Calculated properties

β-NaN$_{3}$ (uniaxial strain ∥ [11$\bar{2}$0]: +2%) was studied in PBEsol (remark: doubtful: the cells may differ in a second way, such as a distortion that only some of them made, so their differences needn't come from the stated change), where its unit-cell parameter c equals 15.18 Å, its ρ$_{calc}$ equals 1.869 g/cm3, its average distance from each atom to its closest neighbor equals 1.503 Å, its shortest Na–X distance (X in the first shell) equals 2.465 Å, its longest Na–neighbour distance in the first coordination sphere equals 2.524 Å and its average lateral strain equals -1.298 %. Experiment gives unstrained NaN3 (F5_1, trigonal, R-3m) a = 3.646, c = 15.214 Å and a density of 1.846 g/cm³.

Within r2SCAN, Zr$_{2}$N$_{2}$S [P$\bar{3}$m1] (biaxially strained by +3% in the (0001) plane) is found to have an average volume per atom of 15.1 Å^3/atom. As measured, unstrained Zr2N2S (P-3m1) has a volume of 14.43 Å³/atom (diffraction).

Within PBEsol on HSE06 bands + SOC, AlB$_{2}$N$_{2}$P [I$\bar{4}$m2] (biaxially strained by -1.2% in the (001) plane) is found to have an orientation-averaged electron mobility at 300 K of 628.6 cm²/(V s), a mean μ$_{e}$ in the strained plane at 300 K of 848.9 cm²/(V s), a μ$_{e}$,⊥(300 K) along the strain-plane normal of 187.9 cm²/(V s), an isotropically averaged hole mobility (T = 300 K) of 195.6 cm²/(V s), a hole mobility at 300 K averaged over directions in the strained plane of 251.8 cm²/(V s) and a mobility of holes along the normal to the strained plane at T = 300 K of 83.06 cm²/(V s).

delta-WC (biaxially strained by +2.25% in the (10$\bar{1}$0) plane) was studied in PBEsol, where its lowest zone-centre optic mode frequency (negative when imaginary) equals 527.6 1/cm, its EPC constant λ equals 0.136 and its electron mean free path at 300 K equals 26.98 nm.